According to PBEsol, PdSn4 [#68] has a volume per atom of 23.5 Å³/atom. In the lab, it shows a volume of 23.55 Å³/atom (diffraction).

At the PBEsol level, InAlWO6 [#163] shows a volume per atom of 11.0 Å³/atom.